Computed values

Bi2CN2O2 (P-3m1) by PBEsol => calculated density 7.515 g/cm^3, mean nearest-neighbour distance 1.842 Å, a-axis lattice constant 3.897 Å, unit-cell edge length c 8.233 Å, mean distance between the bismuth site and the 7 closest atoms 2.470 Å
Ti2AuAg (I4/mmm) by LDA (remark: doubtful: it includes the strain energy of another functional's geometry) => E_f -0.19 eV per atom
Rh3ReAs4 (rhodium rhenium arsenide) (Pm) by r2SCAN+SOC => average DOS within approximately ±0.2 eV of the Fermi level 0.480 states/eV per atom
Y-Sc-Zn-In compound YScZnIn (F-43m) by r2SCAN => V/N 22.6 Å3/atom
Ir-In-Al compound Ir5InAl4 (P4/mmm) by PET-OMAD-S (machine-learned potential) => B_0 212 GPa
Rh2Ni12CuAg (Cmmm) by r2SCAN => V/N 11.5 Å3/atom
LiAgGa2Se4 (lithium silver gallium selenide) (I-4) by PBEsol => V/N 23.6 Å3/atom
TiRu6Si5 (titanium ruthenium silicide) (Cmmm), -1% uniaxial strain parallel to [010] by r2SCAN => a-axis lattice constant 4.167 Å, b-axis lattice constant 12.34 Å, unit-cell edge length c 5.876 Å, calculated density 8.735 g/cm^3, mean nearest-neighbour distance 2.505 Å, minimum first-shell distance around Ru 2.485 Å
V3Hf3GeSi2 (P-62m) by optB86b-vdW (remark: doubtful: it includes the strain energy of another functional's geometry) => E_f -0.24 eV per atom
AlSiO3 (P-31m), -1% uniaxial strain parallel to [1-100] by TASK => hole conductivity effective mass (directional harmonic mean) 0.886 m_e
CuV2O6 (copper vanadium oxide) (P-1) by PBEsol => maximum site-projected spin moment 0.562 Bohr magnetons [experiment: ordered moment 0.72 μB (triclinic, for Cu, 0 K, powder neutron diffraction with NMR extrapolation)]
Te2PtS6 (C2/m), -0.75% uniaxial strain parallel to [010] by HSE06+D3 => a-axis lattice constant 11.97 Å, b-axis lattice constant 3.555 Å, unit-cell edge length c 11.22 Å, calculated density 4.871 g/cm^3, mean nearest-neighbour distance 2.426 Å, minimum first-shell distance around Pt 2.350 Å